First-principles data

r2SCAN+D3(BJ)-ATM predicts that the (010) facet of Ru-Cu-Al compound Ru3CuAl6 (space group Amm2) (8.7 Å thin film) has a work function of 4.68 eV. DFT (LDA) predicts that a free-standing 2D crystal of ordered MoS1.5Se0.5 (space group Pmc21) (2 monolayers) has a calculated band gap of 1.11 eV. Experimentally, MoS1.5Se0.5 (alloy, P63/mmc) has an optical gap of 1.79 eV (1 layer, photoluminescence). DFT (r2SCAN) gives the (11-20) facet of Pd-Sn compound PdSn (space group P63/mmc) (8.1 Å thin film) a work function of 4.45 eV. EAM (force field) predicts that the (010) facet of Mg-Pd-Ag compound MgPd6Ag5 (space group Cmmm) (12.0 Å thin film) has a surface energy of 1.32 J/m². hybrid DFT (HSE06) predicts that As on the W site (AsW) in ditungsten boride (space group I4/mcm) (1 of 16 replaced) has a density of states within about 0.4 eV of the Fermi level of 0.390 states/eV per atom. PBEsol+SOC gives MnPdP (space group P4/nmm) a calculated band gap of 0.00 eV. HISS gives the (110) facet of Fe-Pt-Pd compound FePt4Pd (space group P4/mmm) (7.7 Å thin film) a density of states within about 0.2 eV of the Fermi level of 0.302 states/eV per atom, a spin polarisation near the Fermi level of -13.35 % and a largest spin moment on one atom of 3.725 μB. HSE03 predicts that the (010) facet of Nb-Mo compound Nb11Mo (space group Cmmm) (20.8 Å thin film) has a calculated band gap of 0.00 eV. HISS gives the (001) surface of ScCu2Si (space group Cmcm) (6.3 Å film) a work function of 3.64 eV. DFT-PBEsol predicts that Cl substituting for O (site 2 of 3) in K6Fe2O5 (space group Cm) (1 in 10) has a net spin moment of the cell of 1 μB and a largest spin moment on one atom of 2.993 μB. DFT (r2SCAN) predicts that the (110) facet of Cr3Si4 (chromium silicide) (space group I4/mmm) (10.7 Å thin film) has a surface energy of 1.93 J/m². N12 predicts that Ba4HfRu3O12 (barium hafnium ruthenium oxide) (space group R-3m) (remark: doubtful: it includes the strain energy of another functional's geometry) has an energy of formation of -2.17 eV per atom. SCAN+rVV10 gives Zr on the Cu site (ZrCu) in delafossite copper gallium oxide (Zr doping level: 7.69%) (remark: doubtful: the moment doesn't fit the electron count, so bands are partly filled on this k-mesh) a net spin moment of the cell of 2.482 μB and a largest spin moment on one atom of 0.946 μB. DFT-PBEsol gives the (100) facet of chromium diarsenide (space group C2/m) (15.3 Å thin film) a density of states within about 0.2 eV of the Fermi level of 0.568 states/eV per atom, a spin polarisation near the Fermi level of -6.53 % and a largest spin moment on one atom of 1.449 μB. DFT-PBEsol gives ZrTa2WC4 (zirconium tantalum tungsten carbide) (space group R3m) a bulk modulus of 327 GPa. hybrid DFT (HSE06) predicts that Ta on the Ru site (TaRu) in Ru-Al compound RuAl2 (space group I4/mmm) (1 of 9 replaced) (remark: doubtful: the k-mesh, or the interpolation on it, may be too coarse) has a net spin moment of the cell of 0.250 μB and a largest spin moment on one atom of 0.075 μB.